r2SCAN+rVV10 run on Sr2OTe (space group P4/nmm) finished: cell volume per atom = 27 Å^3/atom
r2SCAN+U run on tetragonal CaZnNiF6 (space group P42nm, tetragonal) finished: cell volume per atom = 13 Å^3/atom
r²SCAN run on orthorhombic PbO2 (space group Pnma, orthorhombic) finished: cell volume per atom = 13 Å^3/atom [measured: PbO2 (P42/mnm): volume 13.88 Å³/atom (diffraction)]
r²SCAN run on langasite-type Sr3Ga3NbSi2O14 finished: cell volume per atom = 13 Å^3/atom
r²SCAN run on orthorhombic SrCuScSe2S (space group Cmcm, orthorhombic) finished: cell volume per atom = 22 Å^3/atom
r²SCAN run on Y3IrO7 (space group P21/m) finished: cell volume per atom = 13 Å^3/atom
r²SCAN run on monoclinic KLuW2O8 finished: cell volume per atom = 13 Å^3/atom [measured: volume 12.85 Å³/atom (293 K, diffraction)]
r²SCAN run on La6BO6N3 (space group Cmcm) finished: cell volume per atom = 16 Å^3/atom [measured: volume 15.84 Å³/atom (diffraction)]
r2SCAN+U run on monoclinic HfV3O9 (space group Cc, monoclinic) finished: cell volume per atom = 17 Å^3/atom
r²SCAN run on rhombohedral Tl3HfF7 (space group R3m, rhombohedral) finished: cell volume per atom = 19 Å^3/atom
r2SCAN+rVV10 run on trigonal Nb3SBr7 (space group P3m1, trigonal) finished: cell volume per atom = 25 Å^3/atom
r²SCAN run on tetragonal LiLaTiO4 (space group P4/nmm, tetragonal) finished: cell volume per atom = 12 Å^3/atom [measured: volume 12.28 Å³/atom (diffraction)]
r²SCAN run on monoclinic InV3O9 (space group C2/c, monoclinic) finished: cell volume per atom = 17 Å^3/atom
r2SCAN+U run on tetragonal NiMnTeO6 (space group P42nm, tetragonal) finished: cell volume per atom = 10 Å^3/atom
r²SCAN run on KLaO2 (space group R-3m) finished: cell volume per atom = 19 Å^3/atom [measured: volume 18.49 Å³/atom (diffraction)]
r²SCAN run on BaPr2PdO5 (space group P4/mbm) finished: cell volume per atom = 15 Å^3/atom [measured: volume 15.03 Å³/atom (diffraction)]